compound  space group  observed  theory  remark  formation energy [eV/atom]
Hf2TiCrC4  C2/m, No. 12  -  r2SCAN  -  -0.7
Ti2Co3NiSi2Ge2  C2  -  HSE06  -  -0.3
CoNi2  C2/c  -  HSE06  doubtful: it includes the strain energy of another functional's geometry  -0.1
LuPO4  I41/a  LuPO4 (I41/amd): formation enthalpy -1956 kJ/mol (powder, 298.15 K, oxide-melt solution calorimetry)  LDA  doubtful: it includes the strain energy of another functional's geometry  -3.3